Simulation summary

GFN1-xTB (tight binding) predicts that MgPb₅Se₃Te₃ (space group #156) has a C44 of 58.30 GPa, a Poisson's ratio (Voigt–Reuss–Hill average) of 0.328, a vL (polycrystal) of 3.699 km s⁻¹, a vt (polycrystal) of 1.872 km s⁻¹ and a Debye temperature (elastic) of 208.2 K.
r²SCAN predicts that Cu₂NiRh₃ (space group #99) has a density of states N(E) averaged over approximately EF ± 0.2 eV of 1.187 states/eV per atom.
WC gives vacancy-ordered double perovskite Cs2SnCl6 (space group Fm-3m) a theoretical lowest direct bandgap of 2.169 eV. When Cs2SnCl6 (Fm-3m) is measured, the optical gap is 4.89 eV (powder, diffuse reflectance).
PBEsol predicts that Hf₇Si (space group #139) has a density of states N(E) averaged over approximately EF ± 0.2 eV of 1.155 states/eV per atom.
AM05 gives Cu₇Ge (space group #225) (remark: doubtful) a density of states N(E) averaged over approximately EF ± 0.2 eV of 0.291 states/eV per atom.
SCAN+rVV10 gives VRh (space group P4/mmm) (+2.25% shear strain between [110] and [001]) a density of states N(E) averaged over approximately EF ± 0.2 eV of 1.008 states/eV per atom, a mean magnitude of the group velocity on the Fermi surface of 4.559 10⁵ m/s, an E_strain of 2.373 meV per atom and a shear stress component of 2.588 GPa.
r2SCAN+D3(BJ) gives Nb₂Se (space group #129) a lattice parameter a of 3.382 Å, a cell parameter along the c axis of 9.841 Å, a mass per unit volume of 7.813 g/cm^3, a mean nearest-neighbor separation of 2.710 Å, a d_min(Nb–first shell) of 2.656 Å and a largest Nb–ligand distance in the first coordination shell of 3.382 Å.
PBEsol predicts that Ir₄Co₄RhAl₃ (space group #10) has a total magnetic moment per atom of 0.28 μB per atom.
PBEsol predicts that Na2LiCoH6 (space group Fm-3m) has a lattice parameter a of 6.975 Å, a mass per unit volume of 2.308 g/cm^3 and a mean nearest-neighbor separation of 1.768 Å.
HSE06 predicts that Zn₄PbTe₅ (space group #166) (pressure: 4 GPa) has a density of states N(E) averaged over approximately EF ± 0.2 eV of 0.149 states/eV per atom.
PBEsol+DMFT predicts that Pt₂MnZr (space group #47) (remark: not the ground state) has a maximum long-time d-shell magnetic moment in the paramagnetic phase of 2.984 μ_B and a highest instantaneous on-site magnetic moment of the d electrons of 3.279 μ_B.
MACE-MPA-0 (machine-learned potential) gives Ga₂Hf₆B (space group #123) a C44 of 72.71 GPa, a Poisson's ratio (Voigt–Reuss–Hill average) of 0.283, a vL (polycrystal) of 4.181 km s⁻¹, a vt (polycrystal) of 2.299 km s⁻¹ and a Debye temperature (elastic) of 285.8 K.
LAK predicts that YAgSn2S4 (space group P2/m) has a theoretical lowest direct bandgap of 1.171 eV.
r²SCAN predicts that NaSmO₂ (space group #166) (in the SmCuO₂ lattice) has a density of states N(E) averaged over approximately EF ± 0.2 eV of 1.237 states/eV per atom, a mean magnitude of the group velocity on the Fermi surface of 0.472 10⁵ m/s, a spin polarization ratio near the Fermi energy of 98.68 % and a maximum local spin moment of 4.850 μ_B.
HSE06 predicts that Ti₂Sb (space group #62) (remark: doubtful: it includes the strain energy of another functional's geometry) has a heat of formation of -0.54 eV/atom.
WC predicts that In₂Ni₃ (space group #164) has a heat of formation of -0.04 eV/atom.
DD-RSH-CAM predicts that CsAuHgSe2 (space group Cmme) has a theoretical lowest direct bandgap of 2.869 eV.
PBEsol gives Ru₂CeBP (space group #63) a heat of formation of -0.68 eV/atom.
r²SCAN predicts that Au₅Cr (space group #12) (-2% [001] uniaxial strain) has a total magnetic moment per atom of 0.00 μB per atom.
B3LYP gives Mg₂Sr₂SiGe (space group #26) (remark: doubtful) a refractive index n (λ = 589 nm) of 5.147.
PBEsol gives Cu₂SrGeTe₄ (space group #121) (remark: without LO-TO splitting) a highest-frequency Γ mode without LO–TO splitting of 228 1/cm.
r²SCAN gives La₃B₂C₂N₂ (space group #12) ((100) plane strained biaxially by -1%) an average volume per atom of 15.7 Å^3/atom.
N12 gives cesium lead bromide (space group #63) (uniaxially strained by +2% along [100], zero transverse strain) an E_strain of 0.948 meV per atom and a uniaxial normal stress (compression negative) of 0.542 GPa.
HSE06 predicts that Ag4C4N4Te3S (space group Pm) (+4.5% biaxial strain in the (001) plane) has a theoretical energy band gap of 2.66 eV.
r²SCAN predicts that Ga₂ZnGeO₆ (space group #123) has a mass per unit volume of 5.797 g/cm^3, a mean nearest-neighbor separation of 1.967 Å, a lattice parameter a of 3.675 Å, a cell parameter along the c axis of 7.919 Å and an average of the 12 shortest interatomic distances from the Ga site of 2.690 Å.
PBEsol gives MnCdGe (space group #129) (in the CdMnSi lattice) a total magnetic moment per atom of 0.00 μB per atom.
r²SCAN gives AuSb3O6 (space group P2/m) an average volume per atom of 15.2 Å^3/atom.
rVV10 gives VSnS₄ (space group #164) (remark: without LO-TO splitting) a highest-frequency Γ mode without LO–TO splitting of 356 1/cm.
v2-sregTM gives Cu₂SrO₃ (space group #59) ((010) plane strained biaxially by -0.8%) a theoretical energy band gap of 0.00 eV.
r2SCAN+D3(BJ) gives C4Cl4S3 (space group P-1) a lattice parameter a of 7.524 Å, a b of 7.873 Å, a cell parameter along the c axis of 8.577 Å, a mass per unit volume of 2.083 g/cm^3 and a mean nearest-neighbor separation of 1.656 Å.
mBEEF gives Cu₃Mo (space group #194) (remark: doubtful: it includes the strain energy of another functional's geometry) an energy difference ΔE with respect to the Pmmn phase of 0.11 meV per atom.
r²SCAN gives Nb2Ru5Co (space group Pmmm) a lattice parameter a of 3.833 Å, a b of 3.840 Å, a cell parameter along the c axis of 7.660 Å, a mass per unit volume of 11.04 g/cm^3 and a mean nearest-neighbor separation of 2.683 Å.